Computed values

Calculations on MgSnBi2 [I-42d] with r²SCAN+rVV10 yield an incompressibility of 36 GPa. Calculations on VWNi6 [P4/mmm] with DFT (r2SCAN) yield an incompressibility of 248 GPa. With DFT (r2SCAN), we obtain for Sc2GaGe [Amm2] an incompressibility of 92 GPa. Calculations on InAs2Se6 [C2/c] with r²SCAN+rVV10 yield an incompressibility of 15 GPa. Calculations on TbAuSb2 [P4/nmm] with DFT (r2SCAN) yield an incompressibility of 78 GPa. Calculations on MgPd8 [I4/mmm] with DFT (r2SCAN) yield an incompressibility of 168 GPa. With r²SCAN+U, we obtain for Cu3NiO(PO4)2 [P21/c] an incompressibility of 125 GPa. Calculations on KZr5S8 [C2/m] with DFT (r2SCAN) yield an incompressibility of 59 GPa. Calculations on SrRu2O8 [R-3] with DFT (r2SCAN) yield an incompressibility of 24 GPa. With DFT (r2SCAN), we obtain for MnRhAs [P-62m] an incompressibility of 147 GPa. Experimentally, it has a bulk modulus of 117.2 GPa (high-pressure X-ray diffraction). Calculations on ordered In0.5Ga0.5As0.5P0.5 [R3m] with r²SCAN+rVV10 yield an incompressibility of 70 GPa. With DFT (r2SCAN), we obtain for TlNbB2O6 [Pna21] an incompressibility of 38 GPa. Calculations on TlThF5 [P21/c] with r²SCAN+rVV10 yield an incompressibility of 54 GPa. Calculations on Sc6SeS5 [C2/m] with DFT (r2SCAN) yield an incompressibility of 102 GPa. With r²SCAN+rVV10, we obtain for pyrochlore mercury pyroantimonate an incompressibility of 183 GPa. With DFT (r2SCAN), we obtain for K2BaCdP2 [Pmc21] an incompressibility of 31 GPa. With r²SCAN+rVV10, we obtain for Sb2OSeS [C2/m] an incompressibility of 27 GPa. Calculations on Sb8Te9 [R-3m] with DFT (r2SCAN) yield an incompressibility of 24 GPa. With r²SCAN+rVV10, we obtain for Rb6AlSb3 [P21/m] an incompressibility of 16 GPa. Calculations on SrHgAl [Imm2] with DFT (r2SCAN) yield an incompressibility of 47 GPa. With r²SCAN+rVV10, we obtain for LiBC (lithium borocarbide) [P63/mmc] an incompressibility of 160 GPa. With DFT (r2SCAN), we obtain for Sc4AlN3 [P63/mmc] an incompressibility of 147 GPa. Calculations on Cu (copper) [Fm-3m] with DFT (PBEsol) yield an incompressibility of 169 GPa. In experiments on it, the bulk modulus is 137 GPa. With DFT (r2SCAN), we obtain for SrGe2 (strontium digermanide) [I41/amd] (ISPIN = 1) an incompressibility of 48 GPa.